Within HSEsol, ScPbSe2I (space group I-4m2) is found to have a calculated E_g^dir of 1.610 eV. Within PW91, Al3In2N7Sc2 (space group Cm) ((001)-plane biaxial strain: -0.75%) is found to have a calculated E_g^dir of 2.554 eV. In the lab, unstrained Ga0.25Al0.75As (alloy, F-43m) shows a smallest direct gap of 2.42 eV (300 K, Schottky barrier photoresponse). Within PBEsol+D3(BJ), Al3As4Ga (space group P-43m) ((111)-plane biaxial strain: +4.5%) is found to have a calculated E_g^dir of 0.407 eV. Within HSE06@PBE, Al2BiLaO6 (space group P4/mmm) is found to have a calculated E_g^dir of 4.622 eV. Cd4S3Se (space group P3m1) (under 4 GPa pressure) was studied in GLLB-SC, where its calculated E_g^dir equals 1.917 eV. Measurements on SeZn (P63mc) find a band gap of 2.8 eV (wurtzite, 300 K, direct). wurtzite SeZn (space group P63mc) was studied in GW (G0W0 from PBE), where its calculated E_g^dir equals 2.415 eV. Within HSE06@PBE, a 2D slab of Sb2Te3 (uniaxial strain of -0.8% parallel to the shortest primitive vector) is found to have a calculated E_g^dir of 1.170 eV. A 2D slab of BiIO (uniaxial strain of +3% parallel to the shortest primitive vector) was studied in PBE0@PBE, where its calculated E_g^dir equals 3.359 eV. Within GW (G0W0 from PBE), ClFLi2 (space group P4/mmm) (+3% strain along the [100] axis, no transverse cell relaxation) is found to have a calculated E_g^dir of 9.566 eV. MgSe3Zn2 (space group P3m1) was studied in HSE06@PBE, where its calculated E_g^dir equals 2.550 eV. Within DFT-PBE, GaIn3N4 (space group P3m1) (remark: doubtful: the gap is so narrow that the bands may be crossed or inverted) is found to have a calculated E_g^dir of 0.051 eV. HfO8Ti2Zr (space group Pm) (+4.5% shear, axes [001] and [010]) was studied in GLLB-SC, where its calculated E_g^dir equals 6.056 eV. AlIn2O6Sc (space group R3) was studied in hybrid DFT (HSE06), where its calculated E_g^dir equals 4.626 eV. Within WC, Pb2TiSnO6 (space group P4/mmm) is found to have a calculated E_g^dir of 1.818 eV. BrCl2K3 (space group P-3m1) ((0001)-plane biaxial strain: +2%) was studied in PBE0, where its calculated E_g^dir equals 6.738 eV. As measured, unstrained GaSe (2H epsilon layered hexagonal, P-6m2) has a smallest direct gap of 2.02 eV (300 K, optical absorption). GaSe (space group P-6m2) (-1.2% uniaxial strain along [11-20]) was studied in HSE06@PBE, where its calculated E_g^dir equals 1.646 eV.